{"formula": "SrFe2Se6", "sg": "P-31m, trigonal", "case": "external pressure of 1 GPa", "xc": "PBEsol+SOC", "remark": "doubtful: the cells may differ in a second way, such as a distortion that only some of them made, so their differences needn't come from the stated change", "mean density of states in a window of roughly ±0.2 eV centred on E_F [states/eV per atom]": 0.756, "largest local spin magnetic moment μ_spin [Bohr magnetons]": 1.478, "largest orbital moment magnitude on any atom [Bohr magnetons]": 0.085}
{"formula": "AgAlIBr3", "sg": "P1, triclinic", "xc": "SCAN+rVV10", "electron effective mass [m0]": 0.37}
{"formula": "PuGe", "sg": "Pnma", "xc": "PBEsol", "volume [Å³/atom]": 22}
{"formula": "FeRuCo16", "sg": "C2/m, monoclinic", "xc": "PBEsol", "net magnetization [μ_B/atom]": 1.6}
{"formula": "ScRhAuSn", "sg": "I-4m2, tetragonal", "xc": "BEEF-vdW", "remark": "doubtful: it relaxed to a cell whose proportions differ from the given one's by over 8%", "heat of formation [eV atom⁻¹]": -0.6}
{"formula": "BaVNiP2", "sg": "I-4m2, tetragonal", "case": "-2% biaxial strain parallel to (001)", "xc": "OFR2", "net magnetization [μ_B/atom]": 0.2}
{"formula": "PdCu2Al3", "sg": "P4/mmm, tetragonal", "case": "+1.6% biaxial strain parallel to (001)", "xc": "EAM (force field)", "remark": "doubtful: it relaxed to a cell whose proportions differ from the given one's by over 8%", "energy difference ΔE with respect to the unstrained lattice [meV/atom]": 2.493, "avg. in-plane stress (+ = tension) [GPa]": 1.683}
{"formula": "Fr4NaAg3S4", "sg": "C2/m, monoclinic", "case": "external pressure of 1 GPa", "xc": "PBEsol", "hole eff. mass (directional harmonic avg.) [m0]": 1.030}
{"formula": "C8H18N2O4", "sg": "C2/m, monoclinic", "xc": "HSE06+D3(BJ)", "calculated electronic band gap [eV]": 6.9}
{"formula": "MgAg2GeSe4", "sg": "Ama2, orthorhombic", "xc": "MS1", "photon energy at which the absorption coefficient reaches 10 μm⁻¹ [eV]": 1.622, "reflectance at 589 nm [%]": 23.68, "n at 589 nm": 2.748, "imaginary refractive index (589 nm)": 0.597, "n at 193 nm": 2.395, "imaginary refractive index (193 nm)": 1.804}
{"formula": "ordered Na0.5Li0.5Sn2Cl5", "sg": "I422, tetragonal", "case": "external pressure of 2 GPa", "xc": "WC", "calculated min. direct gap [eV]": 2.699}
{"formula": "In3Al2As5", "sg": "R-3m", "xc": "r²SCAN+D3(BJ)", "mean density of states in a window of roughly ±0.2 eV centred on E_F [states/eV per atom]": 0.489}
{"formula": "BaSrHgPb", "sg": "F-43m, cubic", "xc": "LDA", "heat of formation [eV atom⁻¹]": -0.7}
{"formula": "SrCu4Ge3", "sg": "P4/mmm", "xc": "HSE06", "remark": "without LO-TO splitting", "top zone-centre optical mode [cm⁻¹]": 216}
{"formula": "Co2Ag3Al3", "sg": "P4/mmm, tetragonal", "xc": "LDA", "mean density of states in a window of roughly ±0.2 eV centred on E_F [states/eV per atom]": 0.530, "spin polarization P close to the Fermi level [%]": 6.66, "largest local spin magnetic moment μ_spin [Bohr magnetons]": 0.360}
{"formula": "fcc argon", "case": "external pressure of 6 GPa", "xc": "LDA", "electron effective mass [m0]": 0.43, "measured": "Ar (solid, Fm-3m) at ambient pressure: electron mass 0.45 m_e (from Wannier series of CH3I impurity, impurity exciton spectra)"}
{"formula": "Nb3Ru4Ti", "sg": "I4/mmm, tetragonal", "xc": "r²SCAN+rVV10+SOC", "mean density of states in a window of roughly ±0.2 eV centred on E_F [states/eV per atom]": 0.876}
{"formula": "IGZO", "sg": "R3m, rhombohedral", "xc": "WC", "calculated electronic band gap [eV]": 1.1, "measured": "InGaZnO4 (phase not stated): band gap 3.4 eV"}
{"formula": "Mn2AgSnS4", "sg": "I-42m, tetragonal", "xc": "LDA", "net magnetization [μ_B/atom]": 0.0}
{"formula": "NbVPt14", "sg": "Imm2", "xc": "PBEsol", "net magnetization [μ_B/atom]": 0.0}
{"formula": "γ-MoNi3", "case": "+1.6% biaxial strain parallel to (001)", "xc": "r²SCAN", "unit cell dimension a [Å]": 4.265, "length of lattice vector b [Å]": 5.057, "lattice constant c [Å]": 4.362, "crystal density [g/cm^3]": 9.602, "mean nearest-neighbor separation [Å]": 2.497, "shortest Mo–neighbor distance in the first coordination shell [Å]": 2.507, "measured": "MoNi3 (Pmmn): a = 4.228, b = 5.064, c = 4.448 Å (diffraction, on the paper's own axes)"}
{"formula": "CuNi2Se4", "sg": "C2/m, monoclinic", "xc": "PBEsol", "mean density of states in a window of roughly ±0.2 eV centred on E_F [states/eV per atom]": 0.571}
{"formula": "ordered AlP0.875As0.125", "sg": "Fmm2, orthorhombic", "xc": "r²SCAN", "unit cell dimension a [Å]": 7.775, "length of lattice vector b [Å]": 15.55, "lattice constant c [Å]": 10.99, "crystal density [g/cm^3]": 2.537, "mean nearest-neighbor separation [Å]": 2.372}
{"formula": "TiHf2VO8", "sg": "C222", "case": "-1% biaxial strain in the (100) plane", "xc": "HSE12", "net magnetization [μ_B/atom]": 0.1}
{"formula": "C3H5AuClN", "sg": "P21/m, monoclinic", "case": "external pressure of 8 GPa", "xc": "r²SCAN+D3(BJ)", "electron effective mass [m0]": 1.52}
{"formula": "TlNa4Cl5", "sg": "Immm, orthorhombic", "xc": "PET-OMAD-S+D3(BJ) (machine-learned potential)", "lowest optical phonon frequency at Γ (imaginary shown as negative) [cm⁻¹]": 25.09}
{"formula": "Au2HgSiSSe3", "sg": "Cm, monoclinic", "xc": "PBEsol", "remark": "doubtful: it relaxed to a cell whose proportions differ from the given one's by over 8%", "photon energy at which the absorption coefficient reaches 10 μm⁻¹ [eV]": 1.602, "reflectance at 589 nm [%]": 41.18, "n at 589 nm": 4.086, "imaginary refractive index (589 nm)": 1.385, "n at 193 nm": 1.803, "imaginary refractive index (193 nm)": 1.714}
{"formula": "BaSrLaNbO6", "sg": "Cm, monoclinic", "xc": "SevenNet-0 (machine-learned potential)", "remark": "without LO-TO splitting", "top zone-centre optical mode [cm⁻¹]": 712}
{"formula": "BaCdTiSe4", "sg": "P21/m, monoclinic", "case": "under biaxial strain of +2% in the (100) plane, other dimensions fixed", "xc": "r²SCAN", "hole eff. mass (directional harmonic avg.) [m0]": 1.142, "energy difference ΔE with respect to the unstrained lattice [meV/atom]": 3.261, "avg. in-plane stress (+ = tension) [GPa]": 0.906}
{"formula": "Ir4In3Sn3", "sg": "P2/m, monoclinic", "xc": "PET-MAD-S 1.6 (machine-learned potential)", "volume [Å³/atom]": 19}
{"formula": "Cr2Pd3Pt5", "sg": "Pm, monoclinic", "case": "ferromagnetic (001) planes stacked antiferromagnetically", "xc": "OFR2", "net magnetization [μ_B/atom]": 0.0}
{"formula": "Hf3TaS2Se4Te2", "sg": "P3m1, trigonal", "xc": "rev-vdW-DF2", "heat of formation [eV atom⁻¹]": -1.0}